Computed values

Task: estimate the HSE06 hybrid DFT result for the W-Ru-Zn compound WRu2Zn in No. 225 (pressurized to 2.5 GPa).
Answer: electronic DOS in a window of about ±0.2 eV centered on the Fermi energy 0.066 states/eV per atom

Task: estimate the r2SCAN meta-GGA result for barium aluminum gallium selenide (Ba2Al3GaSe8) in No. 6.
Answer: ρ 4.281 g/cm3, average nearest-neighbor distance ⟨dNN⟩ 2.536 Å, lattice parameter a 6.232 Å, lattice constant b 11.49 Å, unit-cell edge length c 6.515 Å and β angle of the conventional unit cell 118.5 °

Measurements on unstrained Si3N4 (P63/m) find a volume of 10.40 Å³/atom (295 K, diffraction).
Q: What does HSE06 hybrid DFT give for cubic silicon nitride (under biaxial strain of +3% in the (111) plane)?
A: The volume per atom is 8.6 Å³/atom.

Q: What does DFT (PBEsol) give for Cu2GeS2Se in No. 44?
A: The volume per atom is 18.9 Å³/atom.

Q: What does r2SCAN meta-GGA give for TiZrIn in I4mm (on the lattice of ScZrIn)?
A: The electronic DOS in a window of about ±0.2 eV centered on the Fermi energy is 0.716 states/eV per atom, the Fermi-surface average of vF is 3.410 10⁵ m/s, the direction-averaged Drude plasma frequency is 3.243 eV, the intraband plasma energy for polarisation parallel to the basal plane is 3.579 eV, the unscreened plasma frequency along c is 2.435 eV and the ⟨ρλ⟩ (orientational average) is 17.41 10⁻¹⁶ Ω m².

Q: What does r²SCAN+SOC give for WSe3 in Pm-3m (+2.4% biaxial strain in the (001) plane)?
A: The volume per atom is 30.9 Å³/atom.

Q: What does DFT (PBEsol) give for GaTaO4 in Cmmm (remark: without LO-TO splitting)?
A: The highest Γ-point phonon frequency is 818 cm^-1.

Task: estimate the r2SCAN meta-GGA result for B2PSb in No. 160 ((11-20) biaxial strain, ε∥ = +4.5%, ε⊥ = 0).
Answer: strain energy 57.51 meV/atom and average in-plane stress (tensile positive) 12.54 GPa

Q: What does HSE06 hybrid DFT give for Rb3Na2I5 in Immm?
A: The maximum zone-centre phonon frequency ω_max of the modelled cell is 163.2 cm^-1.

Task: estimate the r²SCAN+rVV10 result for cadmium copper indium selenide (Cd2CuInSe4) in No. 8.
Answer: volume per atom 26.2 Å³/atom

Task: estimate the DFT (PBEsol) result for cesium potassium copper arsenide (CsK2Cu3As2) in No. 166 (pressurized to 2 GPa) (remark: doubtful).
Answer: average ε∞ 9.134 and static refractive index n(0) averaged over directions 3.022

As measured, EuZnSi (P63/mmc) has a volume of 23.02 Å³/atom (diffraction).
Task: estimate the HISS result for europium zinc silicide (EuZnSi) in No. 194.
Answer: volume per atom 23.2 Å³/atom

Task: estimate the HSE06 hybrid DFT result for half-Heusler TiRhSb.
Answer: calculated Eg 1.51 eV

Q: What does r2SCAN meta-GGA give for PtBiTe in Pmn21 (+0.8% uniaxial strain along [001])?
A: The electronic DOS in a window of about ±0.2 eV centered on the Fermi energy is 0.511 states/eV per atom, the strain energy is 0.543 meV/atom and the stress along the uniaxial loading direction (positive for tension) is 0.776 GPa.

Q: What does SCAN0 give for hexagonal barium fluoride (remark: doubtful: it includes the strain energy of another functional's geometry)?
A: The ΔE vs. fluorite phase is 100.6 meV/atom.

Q: What does r2SCAN meta-GGA give for scandium indium aluminum nitride (ScInAlN3) in No. 156 (uniaxial strain ε = -2.25% along [1-100])?
A: The lattice parameter a is 3.083 Å, the unit-cell edge length c is 7.671 Å, the ρ is 5.928 g/cm3, the average nearest-neighbor distance ⟨dNN⟩ is 2.135 Å, the d_min(Al–first shell) is 2.057 Å and the longest center-to-vertex distance in the Al coordination polyhedron is 2.150 Å.